| Compound | Space group | System | Theory | Remark | Result | expt. |
|---|---|---|---|---|---|---|
| monoclinic Ge$_2$BiIn$_3$Te$_8$ | Pm, no. 6 | - | PET-OMAD-S (machine-learned potential) | doubtful: it relaxed to a cell whose proportions differ from the given one's by over 8% | wavenumber of the lowest-lying optical phonon at the Brillouin zone centre (negative if imaginary) 18.61 cm⁻¹ | - |
| K2NiF4-type Sr$_2$MnO$_4$ | - | - | PBEsol | not the ground state | mean atomic volume 12.6 Å3/atom | volume 12.80 Å³/atom (diffraction) |
| rhombohedral NbMoAl$_{10}$ | R$\bar{3}$, no. 148 | - | WC | - | DOS near E$_F$ (about ±0.4 eV) 0.226 states/eV per atom | - |
| trigonal ZrTiCrN$_3$ | P3m1, no. 156 | on the lattice of ZrTiMoN3 | PBE | - | DOS near E$_F$ (about ±0.2 eV) 0.379 states/eV per atom; degree of spin polarisation around E$_F$ -2.64 %; largest atomic spin magnetic moment 2.583 μ_B | - |
| trigonal Y$_2$InN$_3$ | P$\bar{3}$m1, no. 164 | - | PBE | doubtful | direction-averaged hole mass m$_h$ (harmonic mean) 0.563 m_0 | - |
| monoclinic MgTiO$_3$ | C2/m, no. 12 | +3% biaxial strain in the (001) plane | PBE | - | direction-averaged hole mass m$_h$ (harmonic mean) 3.126 m_0; strain energy E$_s$ 10.73 meV atom⁻¹; mean biaxial stress (tension positive) 5.665 GPa | - |
| A-type Gd$_2$O$_3$ | - | - | LDA | - | D$_{calc}$ 8.929 g/cm^3; mean NN distance 2.281 Å; unit-cell parameter a 3.679 Å; unit-cell parameter c 5.751 Å; average nearest-neighbor distance at the 7-coordinate Gd site 2.371 Å | Gd2O3 (phase not stated): density 7.41 g/cm³ (theoretical (fully dense)) |
| trigonal NbMoS$_3$Se | P3m1, no. 156 | - | PBE+D3(BJ) | - | formation energy per atom -0.98 eV atom⁻¹ | - |
| vacancy-ordered double perovskite Cs$_2$PbCl$_6$ | - | +0.75% uniaxial strain along [111] | HSE06@PBE | - | calculated energy band gap 2.55 eV | - |
| rhombohedral Co$_3$NiSi$_4$ | R3, no. 146 | +1.5% uniaxial strain along [1-100] | PBE | - | mean atomic volume 11.1 Å3/atom | - |
| NbMo2ReS8 | - | sheet, +2% biaxial strain in its plane | PBEsol | doubtful | direction-averaged hole mass m$_h$ (harmonic mean) 2.780 m_0 | - |
| orthorhombic ordered Mg$_{0.5}$Zn$_{0.5}$O | Imma, no. 74 | - | PBE | doubtful: it includes the strain energy of another functional's geometry | ΔE relative to the R$\bar{3}$m configuration -3.568 meV atom⁻¹ | - |
| orthorhombic ordered Hf$_{0.25}$Zr$_{0.75}$O$_2$ | Amm2, no. 38 | -0.5% biaxial strain in the (010) plane | PBE | - | calculated direct band gap 4.129 eV | - |
| ScNiBi | F-43m | on the lattice of ScNiSb | LDA | - | wavenumber of the lowest-lying optical phonon at the Brillouin zone centre (negative if imaginary) 215.6 cm⁻¹ | - |
| monoclinic ordered Sn$_{0.1}$Ge$_{0.8}$Si$_{0.1}$ | Cm, no. 8 | +3% biaxial strain in the (001) plane | PBEsol | - | strain energy E$_s$ 16.39 meV atom⁻¹; mean biaxial stress (tension positive) 3.580 GPa | - |
| Ga2SeS | P3m1 | P3m1 order with 33% unlike pairs | MACE-MPA-0+D3(BJ) (machine-learned potential) | - | mean atomic volume 23.4 Å3/atom | - |
| 2H-PbI2 | P-3m1 | -1.5% biaxial strain in the (0001) plane | rev-vdW-DF2 | - | strain along the (0001) plane normal 1.552 % | - |
| SnGeTe2 | Fd-3m | - | r2SCAN | - | mean atomic volume 29.4 Å3/atom | - |
| FeNiB2 | I41md | - | LDA | - | magnetization M 0.18 μB/atom | - |
| WReO$_6$ | - | sheet | PET-MAD-S 1.6 (machine-learned potential) | without LO-TO splitting | highest-frequency Γ mode without LO–TO splitting 1045 cm⁻¹ | - |
| hexagonal CrNbS$_4$ | P$\bar{6}$m2, no. 187 | - | rVV10 | doubtful | mean atomic volume 18.4 Å3/atom | - |
| PbTi2SnO6 | P4/mmm | at 4.5 GPa | HSE06 | - | calculated energy band gap 2.21 eV | - |
| monoclinic ordered W$_{0.5}$Mo$_{0.5}$S$_{0.75}$Te$_{1.25}$ | Pm, no. 6 | +0.75% uniaxial strain along [100] | optB88-vdW | - | electron effective mass m* 0.72 m_0 | - |
| beta-Cu2P2O7 | C2/m | at 12 GPa | PBEsol | doubtful | degree of spin polarisation around E$_F$ -54.54 % | - |